First-principles data

NbMo3S8 (niobium molybdenum sulfide) in P-6m2 by rev-vdW-DF2 → density of states within about 0.4 eV of the Fermi level 0.204 states/eV per atom
HfTaSSe3 in P3m1 by PBE+D3(BJ) → lowest optical phonon at the zone centre (negative if imaginary) 26.72 cm⁻¹
B4N3P in Cm, +1.5% biaxial strain in the (001) plane by PBEsol → lowest optical phonon at the zone centre (negative if imaginary) 291.0 cm⁻¹, mean electronic relative permittivity 6.709, long-wavelength refractive index (mean over directions) 2.590
In3GaAl2Sb6 in Cm, -2.4% uniaxial strain along [100] by SevenNet-l3i5+D3(BJ) (machine-learned potential) → energy relative to the unstrained cell 2.585 meV/atom, uniaxial stress, positive in tension -1.077 GPa
In2AlAs3 in P3m1, -2% uniaxial strain along [1-100] by PBEsol → energy relative to the unstrained cell 2.838 meV/atom, uniaxial stress, positive in tension -1.628 GPa
AlB4N4P in R3m, +1.5% biaxial strain in the (0001) plane, other dimensions held by PBE → mean distance to the nearest neighbour 1.642 Å, shortest distance from P to its first shell of neighbours 1.840 Å, longest distance from P to its first shell of neighbours 1.973 Å
Hf3MoTi2N6 (hafnium molybdenum titanium nitride) in C2/m by PET-OMAD-S (machine-learned potential) → bulk modulus 272 GPa
rock-salt EuO by LAK → mean Fermi velocity 1.368 10⁵ m/s, largest spin moment on one atom 6.475 μB [experimental value: ordered moment 6.9 μB (rock salt, for Eu)]
Pb2PTaO6 in Amm2 by PBEsol → density 8.463 g/cm³, mean distance to the nearest neighbour 1.894 Å, lattice constant a 8.161 Å, lattice constant b 5.758 Å, lattice constant c 6.032 Å, mean distance from the P site to its 6 nearest neighbours 2.130 Å
VC in P-6m2, +2% biaxial strain in the (0001) plane by PBEsol → magnetic moment 0.3 μB/atom
ordered Mg0.5Zn0.5O in P-6m2, -1.5% biaxial strain in the (10-10) plane, other dimensions held by PBEsol → lowest optical phonon at the zone centre (negative if imaginary) 198.8 cm⁻¹, mean electronic relative permittivity 3.857, long-wavelength refractive index (mean over directions) 1.964
TiNbRu2 intermetallic in Fm-3m, at 10 GPa by r2SCAN → theoretical band gap 0.0 eV
Ru2GeSi in P21, +1.5% biaxial strain in the (001) plane by HSE06@PBE (remark: doubtful: the step to a band edge, which was taken from another method's bands, may not hold here) → theoretical smallest direct gap 0.249 eV [experimental value: unstrained RuSi0.5Ge0.5 (alloy, P213): band gap 0.2 eV (electrical transport)]
Ca2HfZrO6 (calcium hafnium zirconium oxide) in P4/mmm by HSE03 → theoretical band gap 4.8 eV
Ta2V3Mo3 intermetallic in Pmm2 by PBEsol → density of states within about 0.2 eV of the Fermi level 1.051 states/eV per atom
Rb2Li3CoO4 (rubidium lithium cobalt oxide) in Ibam by r2SCAN → magnetic moment 0.0 μB/atom
CoNi2Ge6 (cobalt nickel germanide) in I4/mmm, +1% biaxial strain in the (001) plane by MACE-MPA-0 (machine-learned potential) → volume 16 Å³/atom
In5AlP6 (indium aluminum phosphide) in P3m1 by HSE06+D3(BJ) → theoretical smallest direct gap 1.523 eV
ordered RbCl0.5I0.5 in R-3m by RPBE → theoretical band gap 3.9 eV
ordered Sn0.5Si0.5O2 in P2, -2% uniaxial strain along [010] by PBEsol (remark: doubtful) → hole mass (harmonic mean over directions) 5.968 m_e
MgZn2O3 (magnesium zinc oxide) in P63mc, at 12 GPa by PBEsol → hole mass (harmonic mean over directions) 0.698 m_e
Pb3Ge2Se5 in R-3m by PBEsol → lattice constant a 4.143 Å, lattice constant c 51.36 Å, density 7.579 g/cm³, mean distance to the nearest neighbour 2.903 Å, shortest distance from Se to its first shell of neighbours 2.823 Å, longest distance from Se to its first shell of neighbours 3.030 Å
Cs2CuInCl6 in Fm-3m by r2SCAN → volume 27 Å³/atom
SrAl2TiO6 (strontium aluminum titanium oxide) in R32, at 2.5 GPa by PBEsol → hole mass (harmonic mean over directions) 1.339 m_e